## AgCuSnS3 (Cc)
r2SCAN meta-GGA results
volume: 22 Å³/atom

## ordered CuI₀.₅Br₀.₅ (I4̄2d, #122)
DD-r2SCANH with spin-orbit coupling results
calculated band gap: 2.8 eV

## Cs₂MgZnCl₆ (Fm3̄m, #225)
HSE06 hybrid DFT results
calculated least direct gap: 4.02 eV
density: 3.62 g/cm³
energy above competing phases: 78 meV/atom

## HfRhGe (P-62m)
linear response in r2SCAN results
electron-phonon coupling λ: 0.72
measured: electron–phonon coupling constant 0.49 (single crystal, by McMillan's formula, McMillan formula from measured Tc and Debye temperature)

## potassium hexafluoroiodate (R3̄m, #166)
vdW-DF3-opt2 results
calculated band gap: 3.9 eV

## PbGe₃Te₄ (R3m, #160)
r2SCAN meta-GGA results
volume: 31 Å³/atom

## NaBa₂AgH₆ (P4/mmm, #123)
r2SCAN, without spin-orbit coupling results
mean electron effective mass: 0.53 m_e

## antifluorite sodium selenide (Fm3̄m, #225)
r2SCAN meta-GGA results
formation energy: -1.3 eV/atom
measured: formation enthalpy -82 kcal/mol (CaF2 type, 298 K)

## NaLiAl₂Te₄ (I4̄, #82)
HSE06 hybrid DFT results
calculated band gap: 3.3 eV

## melilite-type Eu₂MgSi₂O₇
r2SCAN, at 300 K with vibrations results
volume at 300 K with vibrations by r2SCAN: 13.90 Å³ per atom
measured: volume 13.84 Å³/atom (293 K, diffraction)

## Be₇P₂Se₄ (P6₃/mmc, #194)
r2SCAN+rVV10 with independent particles and HSE06's gap, where absorption reaches 1 per μm results
remark: by direct transitions alone, 1.50 eV above the indirect gap
photon energy at which absorption reaches 1 per μm: 3.65 eV

## CsK₂Cu₃P₂ (R3̄m, #166)
r2SCAN meta-GGA results
net magnetic moment: 0.0 μB/atom

## C14 CaAl₂
r2SCAN meta-GGA results
density: 2.45 g/cm³
energy above competing phases: 17 meV/atom
cohesive energy: 3.43 eV/atom
states at Fermi level: 0.44 per eV per atom
measured: CaAl2 (Fd-3m): density 2.405 g/cm³ (X-ray density)

## KCuP3 (Fmmm)
r2SCAN+rVV10 results
formation energy: -0.2 eV/atom

## rock salt lanthanum bismuthide(100) surface
r2SCAN+rVV10 results
work function: 3.8 eV

## CuSe (P4/nmm)
r2SCAN meta-GGA results
density: 6.04 g/cm³
cohesive energy: 3.34 eV/atom
states at Fermi level: 0.71 per eV per atom
measured: CuSe (P63/mmc): cohesive energy 603 kJ/mol (heats of formation); CuSe (klockmannite, P63/mmc): density 6.121 g/cm³